| Crystal | Space group | System | Theory | Volume [Å³/atom] | measured |
|---|---|---|---|---|---|
| MgSiP₂ (magnesium silicon diphosphide) | R-3m | - | DFT (PBE) | 17.0 | MgSiP2 (I-42d): volume 20.65 Å³/atom (diffraction) |
| CuGaS₂ (copper thiogallate) | Amm2 | - | DFT (r2SCAN) | 18.8 | CuGaS2 (I-42d): volume 18.72 Å³/atom (diffraction) |
| Li₂SrSnS₄ | I-42m | +1.2% uniaxial strain along [100] | DFT (PBE) | 22.8 | unstrained Li2SrSnS4 (I-42m): volume 21.94 Å³/atom (296 K, diffraction) |
| HfCoSi₂ | Pmmm | - | DFT (r2SCAN) | 13.7 | - |
| Sr5Zn4Al | P4/mmm | - | DFT (PBEsol) | 28.4 | - |
| open-framework Si (Si24) | Cmcm | - | GFN1-xTB (tight binding) | 23.7 | Si (Fd-3m): volume 20.02 Å³/atom (diffraction) |
| CsZnCl₃ | R-3m | - | DFT (PBEsol) | 25.7 | - |
| fluorite-type cobalt disilicide | - | - | DFT (PBE) | 12.8 | volume 12.87 Å³/atom (diffraction) |
| RuSi2 | P6/mmm | - | PET-OMat-S (machine-learned potential) | 13.5 | - |
| Ca₂N (calcium subnitride) | R-3m | at 4.5 GPa | DFT (PBEsol) | 21.0 | Ca2N (R-3m) at ambient pressure: volume 24.02 Å³/atom (298 K, diffraction) |
| zinc-blende SnGe | - | - | DFT (r2SCAN) | 28.7 | - |
| HfZrO4 | Pmmn | +1.6% biaxial strain in the (001) plane | PET-OMat-S (machine-learned potential) | 11.7 | - |
| Sr₃ZrTi₂O₉ | P-3m1 | - | rigid-ion Morse (force field) | 12.8 | - |
| Sn₂SeTe | R-3m | at 1.5 GPa | DFT (r2SCAN) | 28.7 | - |
| Ga₂PAs | Pm | +1.2% biaxial strain in the (010) plane | GFN1-xTB (tight binding) | 23.6 | - |
| TlAlPAs | Pmm2 | - | DFT-LDA | 24.3 | - |